First-principles data

- anatase TiO2 (I41/amd), +2% uniaxial strain along [110], other dimensions held: Buckingham (force field) (remark: without LO-TO splitting) highest Γ-point phonon frequency 785 1/cm [experimental value: unstrained TiO2 (anatase, I41/amd): highest zone-centre phonon = 639 cm⁻¹ (powder, Raman)]
- hexagonal TaZrN₂ (P6̄), on the lattice of TaRuN2: GGA-PBE calculated E_g 0.00 eV
- orthorhombic CrVO₄ (Cmmm), -3% uniaxial strain along [001]: SevenNet-l3i5 (machine-learned potential) E_strained − E_unstrained 7.895 meV/atom, uniaxial tensile stress (negative in compression) -8.469 GPa
- cubic VNi₂Pb (Fm3̄m): GGA-PBE lattice constant a 6.172 Å, crystallographic density D_x 10.61 g cm⁻³, mean nearest-neighbor separation 2.673 Å
- Li2MgZnH6 (Fm-3m): GGA-PBEsol formation energy per atom -0.07 eV per atom
- SnPtS4 (P2/m): optB86b-vdW conduction-band effective mass 0.53 m0
- monoclinic InGa₅P₂As₄ (Pm): PET-OMAD-S (machine-learned potential) lowest ω_opt(Γ) (< 0 if imaginary) 48.77 1/cm
- tetragonal PbSnO₃ (P4mm): LDA+U calculated E_g 0.95 eV [experimental value: PbSnO3 (Fd-3m): band gap = 2.8 eV (powder, UV-vis diffuse reflectance)]
- tetragonal ScAg₂ (I4/mmm), +1% uniaxial strain along [110]: GGA-PBE density of electronic states g(E) within roughly 0.2 eV on either side of the Fermi level 0.430 states/eV per atom, E_strained − E_unstrained 0.952 meV/atom, uniaxial tensile stress (negative in compression) 1.457 GPa
- tetragonal WReO₆ (P4/mmm): GGA-PBEsol formation energy per atom -1.97 eV per atom
- tetragonal LuPb₂AsO₆ (P4/mmm): CHGNet 0.3.0 (machine-learned potential) lowest ω_opt(Γ) (< 0 if imaginary) -313.4 1/cm
- Y3CF5 (P-62m): r²SCAN lattice constant a 6.542 Å, cell parameter along the c axis 3.503 Å, crystallographic density D_x 4.780 g cm⁻³, mean nearest-neighbor separation 2.273 Å, minimum first-shell distance around Y 2.205 Å, longest center-to-vertex distance in the Y coordination polyhedron 2.304 Å
- Co2Pt2GeSi3 (Pm): MACE-MPA-0 (machine-learned potential) B_0 180 GPa
- rhombohedral Mn₂Ni₄PbGa (R3̄m): LDA density of electronic states g(E) within roughly 0.2 eV on either side of the Fermi level 0.634 states/eV per atom, spin polarisation of the electronic states near the Fermi level -20.14 %, maximum site-projected spin moment 3.212 μB
- cubic Al₃BN₄ (P4̄3m), +2.4% biaxial strain in the (001) plane: GGA-PBEsol static k value 10.3
- ZrTi4Nb3N8 (R3m), at 20 GPa: r²SCAN lattice constant a 3.002 Å, cell parameter along the c axis 59.51 Å, crystallographic density D_x 7.223 g cm⁻³, mean nearest-neighbor separation 2.107 Å, minimum first-shell distance around Nb 2.161 Å, longest center-to-vertex distance in the Nb coordination polyhedron 2.176 Å
- trigonal ordered Cd₀.₅Zn₀.₅O (P3m1), at 10 GPa: AM05 (remark: without LO-TO splitting) highest Γ-point phonon frequency 608 1/cm
- ThCr2Si2-type BaCo₂As₂, spins alternating (110) planes: GGA-PBE mean atomic volume 19.8 Å3/atom
- gamma-Si₃N₄: GLLB-SC (remark: doubtful) reciprocal of the direction-averaged inverse hole effective mass 0.793 m0
- hexagonal LaPt₅ (P6/mmm): r²SCAN (remark: doubtful: it includes the strain energy of another functional's geometry) formation energy per atom -0.84 eV per atom
- rhombohedral MnGeO₃ (R3c), at 7.5 GPa: r²SCAN (remark: not the ground state) maximum site-projected spin moment 4.523 μB [experimental value: MnGeO3 (orthopyroxene (enstatite type), Pbca) at ambient pressure: ordered moment = 4.27 μB (for Mn, 1.1 K, second Mn sublattice, neutron diffraction)]
- monoclinic CaZrTa₂O₈ (C2), -1.5% biaxial strain in the (100) plane: GGA-PBEsol mean atomic volume 11.4 Å3/atom
- hexagonal ScVAlC (P6̄m2), -1% uniaxial strain along [11-20]: GGA-PBEsol cell parameter along the c axis 13.98 Å, crystallographic density D_x 4.051 g cm⁻³, mean nearest-neighbor separation 2.279 Å, minimum first-shell distance around V 2.018 Å, longest center-to-vertex distance in the V coordination polyhedron 2.031 Å, average strain perpendicular to the loading direction 0.225 %
- VNbCN (P3m1): SCAN formation energy per atom -0.85 eV per atom
- trigonal Mg₄GeSiO₈ (P3m1), +2.25% biaxial strain in the (10-10) plane: GGA-PBEsol (remark: doubtful) E_strained − E_unstrained 8.014 meV/atom
- trigonal WTiN₂ (P3̄m1): GGA-PBEsol formation energy per atom -1.12 eV per atom
- sellaite (MgF₂), +1.6% biaxial strain in the (001) plane: GW (G0W0@PBE) calculated direct gap E_g,dir 10.99 eV [experimental value: unstrained MgF2 (P42/mnm): optical gap = 11.8 eV (single crystal, approximate one-photon absorption edge)]
- Zn3SeTe2 (P3m1): LDA (remark: doubtful) static k value 12.1
- bixbyite Y₂O₃: GGA-PBEsol lattice constant a 10.54 Å, crystallographic density D_x 5.121 g cm⁻³, mean nearest-neighbor separation 2.240 Å, shortest Y–X distance (X any atom) 2.237 Å [experimental value: a = 10.62 Å (D5_3 (bixbyite type), diffraction), density = 5.04 g/cm³ (bixbyite)]
- HfVS₄, 2D sheet, +0.8% uniaxial strain in its plane, at right angles to a shortest lattice vector: GGA-PBE net magnetization 0.17 Bohr magnetons per atom
- trigonal Ga₄TeSe₂S (P3m1), P3m1 order with 0% unlike pairs: MACE-MPA-0+D3(BJ) (machine-learned potential) formation energy per atom -0.53 eV per atom
- WC-type CrC, -3% biaxial strain in the (0001) plane, other dimensions held: GGA-PBEsol density of electronic states g(E) within roughly 0.2 eV on either side of the Fermi level 0.277 states/eV per atom, Fermi-surface average of v_F 4.237 10⁵ m/s, E_strained − E_unstrained 40.95 meV/atom, mean in-plane stress σ_∥ (positive = tensile) -28.97 GPa